DFT results

Calculations on Zn2ZrTiO6 in R-3 (R-3 site ordering, fraction of unlike pairs = 0%) with DFT (PBE) yield a total-energy difference E − E(ordered R3) of 14.76 meV/atom.
With DFT (r2SCAN), we obtain for La2YAl3O9 in P-3m1 a ΔEf of -3.58 eV per atom.
With PET-MAD-S 1.6 (machine-learned potential), we obtain for zinc germanium nitride in R3m ((0001) in-plane biaxial strain of +0.8%) (remark: without LO-TO splitting) a highest Γ-point phonon frequency of 794 cm⁻¹. In the lab, unstrained ZnGeN2 (Pna21) shows a highest zone-centre phonon of 785.9 cm⁻¹ (single crystal, polarized micro-Raman).
With WC, we obtain for rock salt zirconium nitride ((001) in-plane biaxial strain of +2.4%) (remark: without LO-TO splitting) a highest Γ-point phonon frequency of 509 cm⁻¹.
With DFT (PBE), we obtain for YGaAl2N4 in P3m1 (uniaxial [0001] strain of -1%) an a-axis length of 3.303 Å, a cell parameter along the c axis of 10.70 Å, a ρ of 4.413 g/cm3, a nearest-neighbor distance averaged over all atoms of 1.953 Å, a shortest bond length from Y to its first coordination sphere of 2.128 Å and a first-shell Y bond distance (max.) of 2.336 Å.
Calculations on Ga2AlAs3 in P63mc with DFT (PBEsol) yield a ΔEf of -0.35 eV per atom.
With hybrid DFT (HSE06), we obtain for Au6SbAsO8 in P23 (lattice parameters set to Ag6SbAsO8 values) a computed Eg of 0.00 eV.
Calculations on C15 Au2Na with DFT (PBEsol) yield an atomic volume of 19.8 Å³ per atom. When it is measured, the volume is 20.16 Å³/atom (diffraction).
With PBE+D3(BJ), we obtain for silica in P6222 (remark: doubtful: it includes the strain energy of another functional's geometry) a ΔEf of -2.78 eV per atom. Experiment gives SiO2 (low quartz (α-quartz), P3121) a formation enthalpy of -910.9 kJ/mol (298 K).
With PET-OMat-S (machine-learned potential), we obtain for Ru3Co2Ni in P-3m1 a VRH shear modulus G of 43.24 GPa, a Young's modulus (Voigt–Reuss–Hill average) of 122.2 GPa, an elastic modulus C11 of 362.8 GPa, an elastic modulus C12 of 222.2 GPa, an elastic modulus C13 of 124.8 GPa and an elastic modulus C33 of 428.5 GPa.
With DFT (PBE), we obtain for Ta3Cr2AlB5 in P63/mmc an atomic volume of 11.8 Å³ per atom.
With MACE-MPA-0 (machine-learned potential), we obtain for ScGaO3 in R-3 a total-energy difference E − E(ordered R3c) of 18.90 meV/atom.
With DFT (PBE), we obtain for HgSiSb2 in R3m (external pressure of 4.5 GPa) a ΔV/V0 of -8.440 %.
With SCAN, we obtain for CoAg in Fdd2 a net magnetization of 0.96 μB/atom.
With DFT (PBE), we obtain for ZnTeO4 in P2/c (remark: doubtful) a mh* (harmonic average over directions) of 1.784 mₑ.
Calculations on ordered Mg0.5Hg0.5Te in R3m with DFT (r2SCAN) yield a ρ of 5.758 g/cm3, a nearest-neighbor distance averaged over all atoms of 2.812 Å, an a-axis length of 4.624 Å, a cell parameter along the c axis of 22.43 Å and a mean distance between the tellurium site and the 4 closest atoms of 2.823 Å.
With DFT (PBE), we obtain for La2PdCuSi4 in Amm2 (remark: doubtful: it includes the strain energy of another functional's geometry) a ΔEf of -0.54 eV per atom.
With r2SCAN+D3(BJ), we obtain for AlB3N4 in P-6m2 an electron band mass of 0.75 mₑ.
Calculations on ordered Ga0.25Al0.75P in Cm with PET-MAD-S 1.6 (machine-learned potential) yield a ΔEf of -0.68 eV per atom.
With RPBE, we obtain for ordered Sc0.75In0.25N in P4/mmm an elastic modulus C33 of 294.5 GPa, an elastic modulus C44 of 138.3 GPa, a Poisson's ratio from the Hill-averaged bulk and shear moduli of 0.212, a longitudinal wave speed cL in a polycrystal of 7.986 km/s, an isotropic aggregate VS of 4.826 km/s and an elastic Debye temperature θD of 689.5 K.
Calculations on NbCo2Ni in P4/mmm with DFT (PBE) yield a ΔEf of 0.09 eV per atom.
With r2SCAN+SOC, we obtain for SnGeC3 in R3m (remark: doubtful: it includes the strain energy of another functional's geometry) a ΔEf of 1.01 eV per atom.
Calculations on Pb4CdSe3Te2 in Cm with DFT (PBE) yield a bulk modulus B of 42 GPa.
Calculations on 2H-silicon carbide in P63mc ((0001) in-plane biaxial strain of -0.5%) with DFT (r2SCAN) yield a computed lowest direct bandgap of 4.479 eV. Measurements on unstrained SiC (cubic, F-43m) find a smallest direct gap of 6.0 eV (300 K).